β-GaS in No. 194, [11-20] axis strained uniaxially by +3% by HSE06+D3 (remark: without LO-TO splitting) => highest optical phonon frequency at Γ 363 1/cm [experiment: unstrained GaS (layered hexagonal, P63/mmc): highest zone-centre phonon = 359 cm⁻¹ (Raman spectroscopy)]
cubic AgPdSrBa in No. 216 by PBEsol => electronic density of states near the Fermi level (within about 0.2 eV) 0.553 states/eV per atom, average Fermi velocity 5.439 10⁵ m/s, arithmetic mean of the Voigt and Reuss shear moduli 15.10 GPa, Young's modulus (Voigt–Reuss–Hill average) 39.86 GPa, elastic modulus C11 58.67 GPa, elastic modulus C12 25.90 GPa
NaScH4 in Cmcm by HSE06 => conduction-band effective mass 1.10 m_e
tetragonal GeS2 in No. 122, [110] axis strained uniaxially by -2.4% by PBEsol => lowest optical phonon frequency at Γ (imaginary shown as negative) 88.09 1/cm
orthorhombic Mn3FeB2 in No. 42, under biaxial strain of +1% in the (001) plane by PBEsol => electronic density of states near the Fermi level (within about 0.2 eV) 1.092 states/eV per atom, ΔE vs. the undeformed cell 2.296 meV per atom, half-trace of the in-plane stress tensor (compression negative) 3.875 GPa
orthorhombic Co4W2NbZrTa4 in No. 38, under biaxial strain of -0.75% in the (001) plane by PBEsol => electronic density of states near the Fermi level (within about 0.4 eV) 0.935 states/eV per atom, ΔE vs. the undeformed cell 1.671 meV per atom, half-trace of the in-plane stress tensor (compression negative) -2.329 GPa
tetragonal InAgSe2, under biaxial strain of +1.5% in the (110) plane by HSE06 => V/N 28.7 Å3/atom [experiment: unstrained InAgSe2 (I-42d): volume = 27.00 Å³/atom (diffraction)]
tetragonal Sn2VTa in No. 107 by HISS => calculated E_gap 0.00 eV
orthorhombic IrGe2 in No. 58 by r2SCAN => lowest optical phonon frequency at Γ (imaginary shown as negative) 64.58 1/cm
hexagonal Ti3Zr3Ge2As in No. 189, under biaxial strain of +1% in the (0001) plane by PBEsol => lowest optical phonon frequency at Γ (imaginary shown as negative) 136.5 1/cm
Hf4PbGe in I422 by r2SCAN+SOC => V/N 21.0 Å3/atom
trigonal Zr2LuN3 in No. 164 by vdW-DF-cx+U+SOC => electronic density of states near the Fermi level (within about 0.2 eV) 0.257 states/eV per atom
Mg2SeTe in P4/mmm by PBEsol on HSE06 bands with spin–orbit coupling (remark: doubtful) => 300 K electron mobility averaged over x, y and z 109.6 cm²/Vs, μe,ab (300 K) 107.7 cm²/Vs, electron mobility along the c axis at 300 K 113.5 cm²/Vs
trigonal WMoZrO8 in No. 156 by rVV10 (remark: doubtful: it relaxed to a cell whose proportions differ from the given one's by over 8%) => highest Γ-point phonon frequency of the simulation cell 992.1 1/cm, alloy formation enthalpy from the P-3m1 parent compounds ZrMo2O8 and ZrW2O8 0.226 meV per atom
Nb4WCN4 in P-6m2 by PET-OMat-S (machine-learned potential) => elastic modulus C44 168.5 GPa, isotropic Poisson ratio (VRH) 0.247, isotropic aggregate VP 7.748 km/s, S-wave velocity of the polycrystalline material 4.490 km/s, θD from the mean sound velocity 665.4 K
Sr2CaB2O6 in C2/m by r2SCAN => average distance from Sr to its 13 nearest neighbors 2.837 Å
Hf3C2 in R3m by HSE06 (remark: doubtful: it includes the strain energy of another functional's geometry) => E_f -0.85 eV atom⁻¹
monoclinic V2MgS4O2 in No. 8 by PBEsol => arithmetic mean of the Voigt and Reuss shear moduli 14.14 GPa, Young's modulus (Voigt–Reuss–Hill average) 35.66 GPa, highest Γ-point phonon frequency of the simulation cell 784.5 1/cm, isotropic Poisson ratio (VRH) 0.261, isotropic aggregate VP 3.922 km/s, S-wave velocity of the polycrystalline material 2.231 km/s
Na2MgI4 in I4/mmm by PET-MAD-S 1.6 (machine-learned potential) => E_f -1.36 eV atom⁻¹
orthorhombic Sn2ZnO5 in No. 63 by HSE06 => V/N 13.0 Å3/atom
rhombohedral ordered In0.5Al0.5N in No. 160, (10-10) plane strained biaxially by +1.6%, remaining dimensions unchanged by DD-RSH-CAM => calculated lowest direct bandgap 1.819 eV [experiment: In0.5Al0.5N (alloy, wurtzite, P63mc): optical gap = 2.56 eV (film, sputtered on sapphire, degenerate n-type 10^20-10^21 cm-3, Burstein-Moss shifted)]
In3Al2As3Sb2 in R3m by r2SCAN+D3(BJ)-ATM+SOC (remark: doubtful: it includes the strain energy of another functional's geometry) => E_f -0.31 eV atom⁻¹
monoclinic HgSr2O2Br2 in No. 12 by WC => E_f -2.20 eV atom⁻¹
monoclinic BiSbSe3 in No. 10 by r2SCAN+D3(BJ)-ATM+SOC (remark: doubtful: the gap is so narrow that the bands may be crossed or inverted) => calculated E_gap 0.11 eV
orthorhombic Ca6SiGeO2 in No. 44 by HSE06 => average distance from Ge to its 12 nearest neighbors 3.334 Å
trigonal Al9RhMo2 in No. 149 by PET-MAD-S 1.6 (machine-learned potential) => E_f -0.31 eV atom⁻¹
tetragonal InPO4 in No. 141 by PBEsol => conduction-band effective mass 0.34 m_e
AlB2-type Zn2Sc, under biaxial strain of -1% in the (0001) plane by HSE06 => electronic density of states near the Fermi level (within about 0.2 eV) 0.478 states/eV per atom, average Fermi velocity 6.378 10⁵ m/s, ΔE vs. the undeformed cell 2.278 meV per atom, half-trace of the in-plane stress tensor (compression negative) -2.250 GPa
monoclinic Cd2Si2AsSb3 in No. 5 by LDA => highest Γ-point phonon frequency of the simulation cell 356.6 1/cm
MgZnO2 in I-42d by LDA => V/N 11.6 Å3/atom
orthorhombic Al3In2As3P2 in No. 44, at a pressure of 6 GPa by r2SCAN => calculated lowest direct bandgap 1.538 eV
GaAlN2 in R-3m, +1.5% uniaxial strain along [0001] by MACE-MPA-0 (machine-learned potential) => ΔE vs. the undeformed cell 3.078 meV per atom, axial stress under uniaxial loading (tensile positive) 7.292 GPa